Computed values

TaSb (P-6m2) by phonons alone in r2SCAN, at 300 K -> mean free path of conduction electrons at room temperature with the r2SCAN meta-GGA 34.5 nm
OsFe2Ta3Sb3 (I-4m2), temperature: 300 by DFT (r2SCAN) -> max. principal κL (300 K, BTE, r2SCAN) 18.90 W/m-K, smallest principal value of the lattice thermal conductivity tensor at room temperature calculated with the r²SCAN functional 11.17 W/m-K, maximum-to-minimum directional phonon thermal conductivity ratio at room temperature from the r²SCAN functional 1.7, isotope-pure κph at room temperature, averaged over directions (BTE, r2SCAN) 16.43 W/m-K, average phonon broadening relative to mode frequency at room temperature from the BTE with the r2SCAN functional 0.4 %, coherence fraction κC/(κP + κC) at room temperature from r2SCAN BTE calculations 1 %
TlSbS2 (P2_1/m) by DFT-PBE -> V/N 27.6 Å³/atom; vs measured: TlSbS2 (P-1): volume 26.66 Å³/atom (diffraction)
LaAgO2 (R-3m) by r2SCAN, at 300 K with vibrations -> mean atomic volume at room temperature (r²SCAN, lattice vibrations included) 19.54 Å³/atom
SbTeI (F-43m) by hybrid DFT (HSE06) -> calculated smallest direct gap 1.86 eV
Cu4Sr3 (R-3m) by r2SCAN+rVV10 -> net spin moment 0.00 Bohr magnetons per atom
TeSO5 (Cc) by r2SCAN, static, by perturbation theory -> static powder d_eff 2.69 pm/V, maximum co-polarised NLO coefficient d in the static limit 4.03 pm/V
IrAsSe (Pmn21) by r2SCAN with spin-orbit coupling -> CB-edge spin splitting Δc from r2SCAN 1 meV, valence-band-edge spin splitting calculated with r²SCAN 106 meV, αR (CBM, r2SCAN) 0.09 eV Å, ΔE_valley (VBM, r2SCAN) 0.000 meV
GaCa3N (Pm-3m), compare: mixture by PBEsol against the same mixture -> PBEsol decomposition energy ΔE_decomp (compound minus competing-phase mixture) 49 meV per atom
CrGeTe3 (R-3) by r2SCAN+rVV10 -> largest atomic magnetic moment 3.20 μB, magnetic polarization J 0.25 T, energetic preference for ferromagnetism over the lowest-lying alternative ordering 2 meV per magnetic atom; vs measured: ordered moment 3 μB (layered van der Waals crystal, ferromagnetic, single crystal, for Cr, 10 K, magnetization), net moment 0.6 μB/atom (roughly, at 2 K, by SQUID magnetometry, on a single crystal)
BeRa2F6 (P-3m1) by DFT (r2SCAN) -> V/N 14.2 Å³/atom
ZrRb2Te2Se (Cmc2_1) by r2SCAN+rVV10, at 0 K, by one route -> Psp 7.5 μC cm⁻²
SnSiO4 (Cmmm) by hybrid DFT (HSE06) -> calculated smallest direct gap 4.15 eV
Ti2CP (P63/mmc) by DFT-PBEsol -> electron-phonon-coupling-weighted log-average phonon energy 34.5 meV, λL (clean limit) 61 nm, superconducting coherence length in the clean limit 34 nm, spread of SC gap Δ(k) over the FS 56 %, twice the first moment of the Eliashberg function α²F(ω) 1225 meV²
Cd2Pt2Ba (I4/mmm), wavelength: 633, thickness: 10 by DFT-PBEsol -> b* component in CIE L*a*b* color space 2, C*ab 2, solar absorptance αs (flat surface) 44 %, visible light transmittance of a film 10 nm thick 28 %, width of the hyperbolic energy window 0.00 eV, polarization contrast in reflectance at 633 nm 12 points
TiPbO3 (R3m) by r2SCAN+rVV10 -> formation enthalpy -2.60 eV per atom; vs measured: TiPbO3 (macedonite, P4mm): formation enthalpy -1198.7 kJ/mol (298.15 K)
Tl2S (P31m) by r2SCAN+rVV10 -> ρ 8.43 g/cc, decomposition energy ΔEd (compound minus competing phases) -84 meV per atom, cohesive energy of the solid 3.01 eV per atom; vs measured: Tl2S (R-3): density 8460 kg/m³ (298 K), cohesive energy 2.52 eV per atom (heats of formation)
IrSb2 (P2_1/c) by DFT (r2SCAN) -> maximum-to-minimum directional phonon thermal conductivity ratio at room temperature from the r²SCAN functional 1.3, smallest principal value of the lattice thermal conductivity tensor at room temperature calculated with the r²SCAN functional 15.39 W/m-K, mean fractional phonon linewidth ⟨Γ/ω⟩ at room temperature from r²SCAN 0.2 %, max. principal κL (300 K, BTE, r2SCAN) 20.05 W/m-K, phonon mean free path at 50% cumulative lattice thermal conductivity at room temperature (BTE, r2SCAN) 96.3 nm, isotope-pure κph at room temperature, averaged over directions (BTE, r2SCAN) 18.51 W/m-K
Ti3ZnN2 (P6_3/mmc) by DFT (r2SCAN) -> formation enthalpy -1.40 eV per atom
ScLiS2 (Cmmm) by DFT (r2SCAN) -> ε∞ 6.89, lowest optical phonon frequency 90 1/cm, maximum phonon frequency ω_max at Γ (with NAC) 438 1/cm, maximum refractive index n over all polarization directions 2.66, maximum principal-axis Born charge Z* for Sc 5.04 e
IrCaRbH6 (F-43m) by DFT (r2SCAN) -> ε∞ 3.45, lowest optical phonon frequency at Γ 96 1/cm, maximum phonon frequency ω_max at Γ (with NAC) 2035 1/cm, mean wavenumber of the polar vibrational modes 98 1/cm
Cd4SrBa (Imm2) by DFT (r2SCAN) -> formation enthalpy -0.37 eV per atom
Tl2HgGeS4 (I-42m) by DFT (r2SCAN) -> net spin moment 0.00 Bohr magnetons per atom
Mo4K2O13 (P6) by r2SCAN, for one domain at 0 K -> unsigned longitudinal piezoelectric modulus d in the c direction 37.6 pC/N